DFT results

DFT-PBEsol predicts that Cu₁₂As₄S₁₃ tennantite ((001) plane strained biaxially by +2%, remaining dimensions unchanged) has an average distance from each atom to its closest neighbor of 2.251 Å, a smallest first-neighbour distance of copper of 2.220 Å and a d_max from Cu to its first coordination shell of 2.296 Å. DFT (r2SCAN) predicts that a free-standing 2D crystal of NbMoSe₃Te has an average distance from each atom to its closest neighbor of 2.583 Å, a thickness between the outermost atoms of 3.523 Å, a length of lattice vector a of 3.472 Å, a length of lattice vector b of 6.002 Å and an average distance from the Nb site to its 6 nearest neighbors of 2.625 Å. DFT (r2SCAN) gives orthorhombic Sn₄Ge₂HfSiO₁₆ (space group Fmmm) ([001], [010] shear strain component = +2.4%) a reciprocal of the direction-averaged inverse hole effective mass of 1.907 m0, a strain energy of 1.067 meV/atom and a shear stress of 1.307 GPa. DFT (r2SCAN) gives Zr3Al3C5 (space group P63/mmc) (+1% biaxial strain in the (0001) plane) a calculated band gap of 0.00 eV. When unstrained Zr3Al3C5 (P63/mmc) is measured, the band gap is 0 eV (metallic, no gap). PBEsol+D3(BJ) gives orthorhombic In₂AlPAs₂ (space group Imm2) a reciprocal of the direction-averaged inverse hole effective mass of 0.125 m0. PET-OMat-S+D3(BJ) (machine-learned potential) predicts that tetragonal HgZnTe₂ (space group P4̄m2) has a volume of 31.5 Å³ per atom. DFT-PBEsol predicts that tetragonal YNi₂Si₂ (space group I4/mmm) (under 6 GPa) has a volume of 14.0 Å³ per atom. Experimentally, YNi2Si2 (I4/mmm) at ambient pressure has a volume of 14.97 Å³/atom (diffraction). DFT (r2SCAN) gives hexagonal Mg₂Pt (space group P6₂22) (under biaxial strain of +1% in the (101̄0) plane) a volume of 18.9 Å³ per atom. DFT (r2SCAN) predicts that orthorhombic Pt₂InBi (space group Pmn2₁) has a DOS near E_F (about ±0.2 eV) of 0.455 states/eV per atom. PET-OMAD-S (machine-learned potential) gives cubic SrTiO₃ (space group Pm3̄m) (under biaxial strain of +2.4% in the (110) plane) a strain energy of 14.46 meV/atom and a mean in-plane stress σ_∥ (positive = tensile) of 7.907 GPa. DFT-PBEsol predicts that orthorhombic GdCoNi₄ (space group Cmmm) ([100] axis strained uniaxially by +0.5%) has a length of lattice vector a of 4.907 Å, a length of lattice vector b of 8.259 Å, a unit-cell parameter c of 3.903 Å, a mass density of 9.469 g/cm³, an average distance from each atom to its closest neighbor of 2.449 Å and a smallest first-neighbour distance of gadolinium of 2.790 Å. GFN1-xTB (tight binding) predicts that monoclinic In₃GaN₄ (space group Pm) has a softest optical mode frequency at q = 0 (negative if unstable) of 67.38 cm^-1. WC predicts that tetragonal LiSbS₂ (space group I4₁/amd) (under 4 GPa) (remark: doubtful: it includes the strain energy of another functional's geometry) has a ΔH relative to Pmmm of -328.6 meV/atom. DFT-PBE gives FeB-type TiSi (space group Pnma) (-3.6% uniaxial strain along [010]) a volume of 14.7 Å³ per atom. PET-OMat-S (machine-learned potential) gives monoclinic CoCu₂Ag₃In₆ (space group P2/m) a volume of 21.0 Å³ per atom. DFT (LDA) predicts that macedonite (PbTiO₃) ([001] axis strained uniaxially by -0.5%) has a calculated band gap of 1.61 eV. revTPSS predicts that trigonal GaAl₂BN₄ (space group P3m1) has an average electron effective mass of 0.29 m0. GFN1-xTB (tight binding) gives monoclinic SnGeSi (space group Cm) (under biaxial strain of -1.6% in the (001) plane) a strain energy of 4.275 meV/atom and a mean in-plane stress σ_∥ (positive = tensile) of -1.643 GPa. optB88-vdW predicts that SnSi2O6 (space group C222) (on the lattice of GeSi2O6) has a calculated band gap of 3.32 eV. TPSS predicts that trigonal SnPBr (space group P3m1) has an average electron effective mass of 0.42 m0. optB88-vdW gives zinc-blende TaN (remark: without LO-TO splitting) a maximum zone-center phonon frequency (no LO-TO splitting) of 393 cm^-1. hybrid DFT (HSE06) predicts that Cu2InAlO4 (space group C2/m) (+1% biaxial strain in the (001) plane, other dimensions held) has a calculated minimum vertical band gap of 2.510 eV. DFT-PBE predicts that tetragonal BaCaZr₂O₆ (space group P4/mmm) (lattice parameters set to BaSrZr₂O₆ values) (remark: doubtful) has a reciprocal of the direction-averaged inverse hole effective mass of 1.283 m0. DFT-PBEsol gives orthorhombic RbFe₂S₃ (space group Cmcm) a calculated band gap of 0.00 eV.